* MgCdSiGeO6 in R3, +1.5% biaxial strain in the (0001) plane: HSE06@PBE calculated direct gap Eg,dir 4.275 eV
* wurtzite aluminum nitride: B3PW91 calculated direct gap Eg,dir 6.140 eV; vs experiment: band gap = 6.2 eV (2H, 300 K)
* sulfur (S) in P3121: DFT-HSE06 calculated direct gap Eg,dir 2.824 eV
* ordered GeS0.25Se0.75 in Pm: GW (G0W0 from PBEsol) calculated direct gap Eg,dir 1.293 eV
* indium aluminum oxide (InAlO3) in R3c: DFT-PBE calculated direct gap Eg,dir 2.497 eV
* NaNbO3 in R3c, +2.4% biaxial strain in the (0001) plane: HSEsol calculated direct gap Eg,dir 3.943 eV; vs experiment: unstrained NaNbO3 (Pbcm): smallest direct gap = 4.45 eV (295 K, spectroscopic ellipsometry)
* Y2GeSiO7 in Cm, keeping the In2GeSiO7 lattice: DFT-PBEsol calculated direct gap Eg,dir 4.839 eV
* GeSi2O6 in C2, under uniaxial strain of +3% in the [100] direction, other dimensions fixed: HSE06@PBE calculated direct gap Eg,dir 6.558 eV
* ordered Ga0.5In0.5YN2 in P2/m: PBE0@PBE calculated direct gap Eg,dir 3.571 eV
* SnGe4SeTe4 in Cm: revTPSS calculated direct gap Eg,dir 0.385 eV
* GeSiO4 in P21, +1.5% uniaxial strain along [100], other dimensions held: HSEsol calculated direct gap Eg,dir 6.433 eV
* zirconium platinum selenide (ZrPtSe4), two-dimensional structure: HSE06@PBE calculated direct gap Eg,dir 1.317 eV
* Cs2HgO2 in I4/mmm: DFT-PBEsol calculated direct gap Eg,dir 2.080 eV
* ordered Sn0.4Ge0.6Se0.6Te0.4 in R3m, -1.2% [010] uniaxial strain: DFT-HSE06 (remark: doubtful: the step to a band edge, which was taken from another method's bands, may not hold here) calculated direct gap Eg,dir 0.280 eV
* ordered Tl3Si0.5Ge0.5F7 in Cmmm: LAK calculated direct gap Eg,dir 3.956 eV
* silver nitrate (AgNO3) in R3m: GW (G0W0 from PBE) calculated direct gap Eg,dir 4.443 eV